Simulation summary

With rev-vdW-DF2, we obtain for orthorhombic KInTe2O6 in Pnma a lattice constant a of 13.258 Å, a lattice constant b of 5.906 Å and a lattice constant c of 8.192 Å. Experimentally, KInTe2O6 (Pnma) has a = 13.304, b = 5.834, c = 8.251 Å (298 K, diffraction, on the paper's own axes).
Calculations on HgCr2S4 in Fd-3m with PBE+U (remark: the highest polar mode's) yield a TO phonon at Γ of 346 cm⁻¹.
Calculations on PtHg2 in P4/mmm with BEEF-vdW yield a formation energy of 0.11 eV per atom. When it is measured, the formation enthalpy is -5.5 kcal/mol, or -0.0795 eV/atom.
Calculations on tetragonal zinc fluoride with DFT (r2SCAN) (remark: without LO-TO splitting) yield a highest zone-center phonon of 521 cm⁻¹. In the lab, it shows a highest zone-centre phonon of 522 cm⁻¹ (rutile, single crystal, B2g mode).
With hybrid DFT (HSE06), we obtain for tetragonal lithium barium gallium selenide LiBa4Ga5Se12 in P-421c (on the r2SCAN+rVV10 structure) a calculated band gap of 2.90 eV.
With rVV10, we obtain for cubic beryllium telluride in F-43m an elastic constant C33 of 94.8 GPa, an elastic constant C44 of 48.8 GPa and an elastic constant C66 of 48.8 GPa.
With G₀W₀@r2SCAN, plus r2SCAN's shift by spin-orbit coupling, we obtain for tetragonal lead(II,IV) oxide in P42/mbc (on the r2SCAN structure) a calculated band gap of 2.47 eV. Measurements on it find a band gap of 2.1 eV (n-type).
With BEEF-vdW, we obtain for dimorphite (tetraarsenic trisulfide) a lattice constant a of 9.767 Å, a lattice constant b of 9.036 Å and a lattice constant c of 10.811 Å. When it is measured, a = 11.21, b = 9.9, c = 6.58 Å (diffraction, on the paper's own axes).